First-principles data

| formula | symmetry | system | lab value | method | remark | result |
|---|---|---|---|---|---|---|
| trigonal CaScCu2Pb2 | P-3m1, no. 164 | +1.5% biaxial strain in the (0001) plane | - | HISS | - | density of electronic states g(E) within roughly 0.2 eV on either side of the Fermi level 0.324 states/eV per atom; mean biaxial stress (tension positive) 2.310 GPa |
| tetragonal Zn3CoN | P4/mmm, no. 123 | +1% uniaxial strain along [001] | - | r²SCAN | - | density of electronic states g(E) within roughly 0.2 eV on either side of the Fermi level 0.272 states/eV per atom; spin polarization P close to the Fermi level -20.01 %; maximum local spin moment 0.928 μ_B; E_strain 1.039 meV/atom; axial stress under uniaxial loading (tensile positive) 2.631 GPa |
| tetragonal YPd4CuGa2 | P4/mmm, no. 123 | - | - | r²SCAN+SOC | - | density of electronic states g(E) within roughly 0.2 eV on either side of the Fermi level 0.494 states/eV per atom |
| L12 Fe3Ga | Pm-3m, no. 221 | +2% biaxial strain in the (001) plane, other dimensions held | unstrained Fe3Ga (Fm-3m): ordered moment = 1.7 μB (for Fe) | r²SCAN | - | density of electronic states g(E) within roughly 0.2 eV on either side of the Fermi level 0.463 states/eV per atom; avg. Fermi velocity vF 3.606 10⁵ m/s; spin polarization P close to the Fermi level -30.16 %; maximum local spin moment 2.638 μ_B; E_strain 10.27 meV/atom; mean biaxial stress (tension positive) 6.205 GPa |
| monoclinic GeNbSi2C3Sn | Cm, no. 8 | on the lattice of GePbSi2C3Sn | - | HSE06 | - | density of electronic states g(E) within roughly 0.2 eV on either side of the Fermi level 0.380 states/eV per atom |
| cubic VRh3 | Pm-3m, no. 221 | - | - | OFR2 | - | density of electronic states g(E) within roughly 0.2 eV on either side of the Fermi level 0.573 states/eV per atom; avg. Fermi velocity vF 4.951 10⁵ m/s |
| tetragonal FePb2 | P42/mnm, no. 136 | - | - | HLE17 | not the ground state | density of electronic states g(E) within roughly 0.2 eV on either side of the Fermi level 0.512 states/eV per atom; spin polarization P close to the Fermi level -26.26 %; maximum local spin moment 2.743 μ_B |
| cubic MoPt3 | Pm-3m, no. 221 | - | - | LDA | - | density of electronic states g(E) within roughly 0.2 eV on either side of the Fermi level 1.530 states/eV per atom; avg. Fermi velocity vF 2.967 10⁵ m/s; maximum local spin moment 0.067 μ_B |